Simulation summary

PW91 predicts that the AlCrMo (110) surface (No. 107) (11.0 Å thick film) (remark: doubtful) has a workfunction of 4.65 eV.
AM05 predicts that a thin film exposing the (11-20) face of ordered Hf0.5Zr0.5 (approximately 10 Å thick, with Mg on the outermost Hf sites) has a workfunction of 2.70 eV.
GGA-PBEsol predicts that the (100) surface plane of tungsten digermanide (WGe2) (No. 139) (5.0 Å thick film) has a workfunction of 4.76 eV.
PBE+D3(BJ) predicts that a sheet of ReMoS2Se2 (C2/m) (1 layer) (remark: doubtful) has a workfunction of 4.07 eV.
r²SCAN gives the (100) surface of FeB-type TiSi (Pnma) (9.7 Å film) a workfunction of 2.93 eV.
GGA-PBE gives the Hf2PbSi (100) surface (No. 31) (7.9 Å thick film) a workfunction of 3.82 eV.
GGA-PBE predicts that a sheet of WMoTe4 (Pmn21) (2 layers) has a workfunction of 4.33 eV.
GGA-PBEsol predicts that a thin film exposing the (001) face of tantalum monoboride (TaB) (approximately 8 Å thick, with W on the outermost Ta sites) has a workfunction of 4.26 eV.
GGA-PBEsol gives a two-dimensional crystal of vanadium(III) oxychloride (VOCl) a workfunction of 5.21 eV.
Experimentally, C (graphene, P63/mmc) has a work function of 4.5 eV (monolayer, UPS). GGA-PBE gives a two-dimensional crystal of graphite (carbon) (No. 194) (3 layers thick) (remark: doubtful) a workfunction of 4.29 eV.
GGA-PBEsol gives the CdIn2 (001) surface (No. 12) (7.6 Å thick film) a workfunction of 4.11 eV.
RPBE predicts that the (11-20) surface of AgCuAl (P3m1) (5.6 Å film) has a workfunction of 3.93 eV.
GGA-PBE predicts that a thin film exposing the (010) face of ordered Ta0.5Nb0.5 (thickness ≈ 14 Å, indexed as {110} in the underlying cubic cell, Hf substituted for the outermost Nb) has a workfunction of 4.57 eV.
GGA-PBEsol predicts that the Al3Cu2Ir (100) surface (No. 65) (4.2 Å thick film) has a workfunction of 4.69 eV.
DFT-LDA predicts that the (100) surface plane of nisbite (nickel diantimonide) (10.4 Å thick film) has a workfunction of 4.55 eV.
GGA-PBE gives the NbRu2Ti (110) surface (No. 123) (8.6 Å thick film) a workfunction of 4.43 eV.
GGA-PBEsol gives the Ni4Pt (100) surface (No. 12) (10.8 Å thick film) a workfunction of 4.94 eV.
GGA-PBEsol predicts that the (11-20) surface plane of aluminum diboride (AlB2) (No. 191) (10.5 Å thick film) has a workfunction of 4.75 eV.
r²SCAN predicts that the (110) surface of NiCu2Al (F-43m) (6.0 Å film) has a workfunction of 4.90 eV.
GGA-PBEsol predicts that the (10-10) surface of Hf2ZrC3 (P-3m1) (5.7 Å film) has a workfunction of 4.10 eV.
As measured, Ti (P63/mmc) has a work function of 4.45 eV ((0001) face). GGA-PBEsol gives the ω-titanium (0001) surface (7.5 Å thick film) a workfunction of 3.79 eV.
When InSb (F-43m) is measured, the work function is 4.77 eV (300 K, photoelectric emission). GGA-PBEsol predicts that the beta-tin-type indium antimonide (100) surface (8.7 Å thick film) has a workfunction of 4.39 eV.
When SiC (phase not stated) is measured, the work function is 3.5 eV (effective Richardson value, thermionic emission). GGA-PBE predicts that the (010) surface plane of silicon carbide (SiC) (No. 8) (7.0 Å thick film) has a workfunction of 4.73 eV.
r²SCAN gives the AlSi2Y2 (100) surface (No. 71) (4.1 Å thick film) a workfunction of 3.50 eV.